First-principles data

Calculations on Sr5Ni2Bi (space group I4/mcm) with r2SCAN yield a formation energy of -0.28 eV per atom.
Calculations on MnSc7V8O32 (space group P1) with r2SCAN yield a formation energy of -2.99 eV per atom.
With r2SCAN, we obtain for Ca2Mg2As3 (space group C2/m) a formation energy of -1.14 eV per atom.
With r2SCAN, we obtain for Zr3S (space group Cmcm) a formation energy of -0.91 eV per atom.
Calculations on NaLiTiF6 (space group P-31c) with r2SCAN yield a formation energy of -3.48 eV per atom.
Calculations on Mg2SiSe4 (space group I-4) with r2SCAN yield a formation energy of -1.02 eV per atom.
Calculations on GeSiO4 (space group P3121) with HSE06 yield a formation energy of -2.29 eV per atom.
Calculations on Y5In2O (space group Pnma) with r²SCAN+rVV10 yield a formation energy of -1.11 eV per atom.
Calculations on Ag2ZnSnTeSe3 (space group Cm) with r²SCAN+rVV10 yield a formation energy of -0.34 eV per atom.
With r2SCAN, we obtain for Ti5Si4 (space group P41212) a formation energy of -0.82 eV per atom. As measured, it has a formation enthalpy of -707 kJ/mol (direct reaction calorimetry).
Calculations on LaPd6Te2 (space group I4mm) with r2SCAN yield a formation energy of -0.54 eV per atom.
Calculations on ZrSn4O10 (space group P-1) with HSE06 yield a formation energy of -2.04 eV per atom.
With HSE06, we obtain for LaSc11Al12N24 (space group Pm) a formation energy of -1.55 eV per atom.
Calculations on TaRh2Pd (space group I4/mmm) with r2SCAN yield a formation energy of -0.48 eV per atom.
With r2SCAN, we obtain for Ti2MoIn (space group Fm-3m) a formation energy of -0.20 eV per atom.
With r²SCAN+rVV10, we obtain for CuAl5O8 (space group F-43m) a formation energy of -2.95 eV per atom.
Calculations on YTh3 (space group C2/m) with r2SCAN yield a formation energy of 0.04 eV per atom.
Calculations on Lu2Ni21B6 (space group Fm-3m) with r2SCAN yield a formation energy of -0.34 eV per atom.
With r²SCAN+U, we obtain for ZnFeCrO4 spinel (space group Imma) a formation energy of -1.98 eV per atom.
With r²SCANh, we obtain for NbSi15B8P8 (space group C2) a formation energy of -0.14 eV per atom.
With HSE06, we obtain for Sc(OH)3 (space group R-3) a formation energy of -2.02 eV per atom. Experimentally, Sc(OH)3 (Im-3) has a formation enthalpy of -1363.6 kJ/mol (298 K).
With r2SCAN, we obtain for GdC2 (space group I4/mmm) a formation energy of -0.31 eV per atom. Experimentally, it has a formation enthalpy of -0.361 eV/atom (298 K).
With r²SCAN+rVV10, we obtain for Ca3GaAs3 (space group Pnma) a formation energy of -1.21 eV per atom.
Calculations on Zr4ON (space group I4_1md) with r2SCAN yield a formation energy of -1.67 eV per atom.
With r²SCAN+rVV10, we obtain for BaSrZnWO6 (space group F-43m) a formation energy of -2.76 eV per atom.
Calculations on In16Nb15TcO48 (space group R3) (no spin) with r²SCAN+rVV10 yield a formation energy of -2.26 eV per atom.
Calculations on rutile hafnia with r²SCAN+rVV10 yield a formation energy of -3.81 eV per atom. Experimentally, HfO2 (monoclinic, P21/c) has a formation enthalpy of -1144.7 kJ/mol (298 K).
With r2SCAN, we obtain for Sc4Ge3 (space group I-43d) a formation energy of -0.93 eV per atom.
With r²SCAN+rVV10, we obtain for (CS2)(S12) (space group R-3m) a formation energy of 0.07 eV per atom.
With r²SCANh, we obtain for Sc4C3 (space group I-43d) a formation energy of -0.66 eV per atom.
With r²SCANh, we obtain for SrMg28CdZn2O32 (space group I4/mmm) a formation energy of -2.79 eV per atom.
With r2SCAN, we obtain for HfOsSi (space group P-62m) a formation energy of -0.89 eV per atom.